- ScPdP [F-43m]: r2SCAN hole effective mass (harmonic mean over directions) 0.216 m0
- Ba₄Tl₃InBi₂As₂ [Cm]: SOGGA (remark: doubtful) me* 0.41 m0
- MgSc₂Sn [P4/mmm]: LDA formation energy per atom -0.5 eV atom⁻¹
- RhAg₂CuAl₄ [P3m1]: SevenNet-0 (machine-learned potential) lowest optical-branch frequency at the BZ center (negative for an imaginary mode) 10.28 cm^-1
- Pt₂NiGa [P4/mmm]: LDA (VWN) DOS near EF (about ±0.2 eV) 0.953 states/eV per atom, Fermi velocity averaged over the Fermi surface 2.707 10⁵ m/s, maximum site-projected spin moment 0.000 μ_B
- In₄GaAs₅ [R3m]: HISS calculated band gap 0.6 eV [lab value: In0.8Ga0.2As (alloy, zinc blende, F-43m): band gap = 0.51 eV (film, 300 K, photoluminescence)]
- KRb₃Br₂Cl₂F₄ [Amm2]: SevenNet-l3i5 (machine-learned potential) transverse acoustic velocity vT in polycrystalline form 1.316 km s⁻¹, Debye temperature from elastic constants 145.5 K
- Mn₅Ge [P-3m1]: HSE06 calculated band gap 0.0 eV
- SrIr₃B₂ [P6/mmm], on the lattice of BaIr3B2: PET-OMat-S (machine-learned potential) (remark: without LO-TO splitting) highest phonon wavenumber at q = 0 (without LO–TO splitting) 603 cm^-1
- Hg7S3SeTe3 [R3m], on the lattice of Cd7S3SeTe3: PET-OMat-S (machine-learned potential) lowest optical-branch frequency at the BZ center (negative for an imaginary mode) 12.17 cm^-1
- L21 MnRh₂Ti, on the lattice of MnRh2Ga: PBEsol DOS near EF (about ±0.2 eV) 0.362 states/eV per atom, spin polarization near the Fermi level -12.69 %, maximum site-projected spin moment 3.656 μ_B
- Cu₄ZrTe₄ [I-42m]: PET-OMAD-S (machine-learned potential) (remark: without LO-TO splitting) highest phonon wavenumber at q = 0 (without LO–TO splitting) 248 cm^-1
- Be2ZnCdSe4 [Pc]: OFR2 hole effective mass (harmonic mean over directions) 0.420 m0
- MnP-type cobalt monophosphide: r2SCAN electrical resistivity at 300 K 30 uOhm cm
- Ti₂N₂O [I4/mmm]: r2SCAN incompressibility 181 GPa
- TaIrRhNi [Pmmm], on the lattice of HfIrRhNi: LDA net magnetization 0.0 μB/atom
- Mg₂Cd₂Hg₂Te₅S [C2]: PBEsol me* 0.06 m0
- Hf₂NbRh₆Zn₃ [Immm], -2.25% uniaxial strain along [010]: HSEsol DOS near EF (about ±0.4 eV) 0.295 states/eV per atom, strain energy per atom 3.108 meV atom⁻¹, stress along the uniaxial loading direction (positive for tension) -3.313 GPa
- Na₂PtI₆ [R-3], +3% uniaxial strain along [11-20], other dimensions held: rVV10 (remark: without LO-TO splitting) highest phonon wavenumber at q = 0 (without LO–TO splitting) 162 cm^-1
- Zr₄PtCu [I422]: PBEsol electrical resistivity at 300 K 63 uOhm cm
- LaPtSn [P-6m2]: MS-PBEl DOS near EF (about ±0.4 eV) 0.552 states/eV per atom
- Sn3Se4Te2 [P3m1], at 3 GPa: r2SCAN+D3(BJ) cell length a 3.870 Å, lattice constant c 18.08 Å, density ρ 6.565 g/cc, average distance from each atom to its closest neighbor 2.754 Å, shortest bond length from Sn to its first coordination sphere 2.712 Å, maximum distance from Sn to its first-shell neighbors 2.878 Å
- calcium metagermanate (CaGeO₃) [R-3]: r2SCAN+rVV10 formation energy per atom -2.5 eV atom⁻¹ [lab value: CaGeO3 (P-1): formation enthalpy = -1280 kJ/mol (298 K, thermochemical tables)]
- BaAg2SiS3Se [P1]: TM volume per atom 23 Å^3/atom